DFT results

Bi2 O4 Se1 Zr1 in P4/mmm was studied in r2SCAN meta-GGA, where its E_form equals -2.00 eV/atom.

LaBi22MoAs8Se24 in P1 was studied in r2SCAN+rVV10 (remark: the magnetic order is undecided), where its maximum local moment m_max equals 2.10 μB, its μ0M equals 0.02 T and its energetic preference for ferromagnetism over the lowest-lying alternative ordering equals -1 meV per magnetic atom.

CaAg2Sn2Cl8 in Pnn2 was studied in r2SCAN+rVV10, where its bulk modulus equals 16 GPa.

Within r2SCAN+U, the (101) facet of Ni2 O4 Th1 in P4/nmm is found to have a γ_surf of 1.06 J/m².

C3 Tl2 Zr4 in P-3m1 was studied in r2SCAN meta-GGA, where its E_form equals -0.73 eV/atom.

Y4Hf5N10 in C2/m was studied in r2SCAN meta-GGA, where its volume per atom equals 13.4 Å³/atom.

Ca2 Ir3 Ni3 Sr1 in C2 was studied in r2SCAN meta-GGA (remark: the magnetic order is undecided), where its energetic preference for ferromagnetism over the lowest-lying alternative ordering equals 1 meV per magnetic atom.

Within HSE06 hybrid DFT, O12 W3 Y2 in C2/c is found to have a magnetic moment per atom of 0.00 μB/atom.

Experimentally, ZrSiS (P4/nmm) has a density of 4.91 g/cm³ (tetragonal, directly measured density). ZrSiS in P4/nmm was studied in DFT (PBEsol), where its mass per unit volume equals 5.06 g/cc, its energy above the lowest-energy combination of other phases equals -125 meV per atom and its density of states at the Fermi level equals 0.15 per eV per atom.

Ag8 O27 Ru8 in P1 was studied in r2SCAN meta-GGA, where its G equals 68 GPa and its Young's modulus E equals 176 GPa.

Within HSE06 hybrid DFT, MgGeV2O8 in C2/m is found to have a volume per atom of 11.7 Å³/atom.

Within r2SCAN meta-GGA, the (121) facet of perovskite GdGaO3 is found to have an IP of 6.50 eV.

Within r2SCAN meta-GGA, C3 Ca1 Pd1 in P6/mmm is found to have a volume per atom of 13.7 Å³/atom.

Hf1 K1 N2 O2 Zr2 in R3m was studied in r2SCAN meta-GGA, where its mass per unit volume equals 7.33 g/cc, its energy above the lowest-energy combination of other phases equals 92 meV per atom, its crystal binding energy relative to isolated atoms equals 6.54 eV/atom and its density of states at the Fermi level equals 0.30 per eV per atom.

As measured, Hg1 O1 (Imm2) has a volume of 16.13 Å³/atom (diffraction). Hg1 O1 in P3_121 was studied in HSE06 hybrid DFT, where its volume per atom equals 18.1 Å³/atom.

Within r2SCAN meta-GGA, Al4 B32 Ba1 Ge2 Ti1 W29 in P2/m is found to have a calculated Eg of 0.00 eV.

Within r2SCAN meta-GGA, La3GaN in Pm-3m is found to have an E_form of -0.95 eV/atom.

Nb1 O6 Re1 in P-1 was studied in r2SCAN+rVV10, where its G equals 55 GPa and its Young's modulus E equals 134 GPa.

C1 Pt2 W2 in P-3m1 was studied in r2SCAN meta-GGA, where its magnetic moment per atom equals 0.00 μB/atom.

Hg17 Te2 in P-3m1 was studied in r2SCAN+rVV10, where its volume per atom equals 26.9 Å³/atom.

Au3 Ge2 P4 in C2/c was studied in r2SCAN meta-GGA, where its E_form equals -0.14 eV/atom.

Within r2SCAN+rVV10, In2 S2 Se1 in Cm is found to have a magnetic moment per atom of 0.00 μB/atom.

BiCuS in P1 was studied in r2SCAN meta-GGA, where its mass per unit volume equals 7.06 g/cc, its energy above the lowest-energy combination of other phases equals 75 meV per atom, its crystal binding energy relative to isolated atoms equals 3.21 eV/atom and its density of states at the Fermi level equals 0.09 per eV per atom.

The (001) surface of ScMg2Ir2 in I4/mmm was studied in r2SCAN meta-GGA, where its energy of adsorption of CO (r²SCAN meta-GGA) equals -0.77 eV.

Mg1 O8 Ru1 S2 in C2/m was studied in HSE06 hybrid DFT, where its volume per atom equals 11.2 Å³/atom.

K1 Li1 Mg1 Sb1 Se4 Tl1 in R3m was studied in r2SCAN+rVV10, where its E_form equals -0.97 eV/atom.

La5 Se1 Sn3 in P6_3/mcm was studied in r2SCAN+rVV10, where its G equals 34 GPa and its Young's modulus E equals 85 GPa.

Within r2SCAN meta-GGA, the (001) facet of Hf4 K1 N9 Ta2 in C2/m is found to have an IP of 3.42 eV.

W3C2 in P31m was studied in r2SCAN meta-GGA, where its E_form equals 0.03 eV/atom.

In1 S2 Sm1 in R-3m was studied in HSE06 hybrid DFT (remark: 4f levels left out), where its calculated Eg equals 1.79 eV.

The (10-12) facet of Ba3 Ge2 Sr1 in P-62m was studied in r2SCAN meta-GGA, where its γ_surf equals 0.55 J/m².

Within r2SCAN+rVV10, Ba2 C1 Cs1 F4 N5 Sr1 in Cmme is found to have a magnetic moment per atom of 0.00 μB/atom.